At the DFT (r2SCAN) level, B-Ta2O5 [C2/c] (remark: without LO-TO splitting) shows a highest zone-center phonon of 959 cm-1. According to DFT (PBEsol), cadmium zinc oxide (CdZn3O4) [P-43m] has a Poisson's ratio (Hill average) of 0.392, a longitudinal speed of sound in a polycrystal of 5.371 km/s, a transverse speed of sound in a polycrystal of 2.267 km/s and an elastic Debye temperature of 326.8 K. At the DFT (r2SCAN) level, Sr7CaAs4 [R3m] (on the lattice of Sr7CaP4) shows a lowest optical phonon at the zone centre (negative if imaginary) of 51.39 cm⁻¹. At the DFT (PBEsol) level, indium gallium nitride (InGa3N4) [P-43m] shows a calculated band gap of 1.0 eV. In experiments on InGa3N4 (alloy, P63mc), the band gap is 2.55 eV (film, 105 nm, 295 K, optical transmission). At the hybrid DFT (HSE06) level, intermetallic NbAgRu [P63/mmc] (remark: without LO-TO splitting) shows a highest zone-center phonon of 232 cm-1. At the DFT (PBEsol) level, intermetallic Ti2Nb2Ru [R-3m] shows a bulk modulus of 177 GPa. At the DFT (r2SCAN) level, rubidium potassium sulfide (RbKS) [F-43m] (remark: without LO-TO splitting) shows a highest zone-center phonon of 158 cm-1. According to DFT (PBEsol), intermetallic Ir3Li [P4/mmm] (in the unit cell of Ir3Zn) has a mean Fermi velocity of 4.744 10⁵ m/s, a Drude plasma energy (mean over directions) of 6.383 eV, a Drude plasma energy (in the basal plane) of 6.859 eV, a Drude plasma energy (along c) of 5.305 eV, a resistivity times mean free path, ρλ (mean over directions) of 7.036 10⁻¹⁶ Ω m² and a resistivity times mean free path, ρλ (in the basal plane) of 6.326 10⁻¹⁶ Ω m². At the DFT (LDA) level, rhombohedral GeTe (uniaxial strain ε = +1% along [1-100]) shows a lowest optical phonon at the zone centre (negative if imaginary) of 72.68 cm⁻¹. At the SevenNet-l3i5 (machine-learned potential) level, strontium aluminum niobium oxide (Sr2AlNbO6) [I4/m] (remark: doubtful) shows a formation energy of -3.0 eV/atom. According to PET-OMat-S (machine-learned potential), cesium silver bromide (CsAgBr2) [R-3m] has a volume of 35 Å³/atom. In experiments on CsAgBr2 (Cmcm), the volume is 33.86 Å³/atom (diffraction). At the r2SCAN+SOC level, zirconium nitride (Zr3N) [P6322] shows a formation energy of -1.0 eV/atom. At the DFT (PBEsol) level, molybdenum boride (MoB) [I41/amd] shows a volume of 10 Å³/atom. Experimentally, it has a volume of 10.23 Å³/atom (diffraction). According to r2SCAN+rVV10, Ba3SrCu2O4Se2 [I4mm] has a formation energy of -2.1 eV/atom. According to DFT (PBEsol), gallium aluminum nitride (Ga2AlN3) [P3m1] (uniaxial strain ε = +1% along [0001]) has a volume of 11 Å³/atom. At the DFT (LDA) level, intermetallic Hg2Ag3 [C2/m] shows a density of states within about 0.2 eV of the Fermi level of 0.264 states/eV per atom.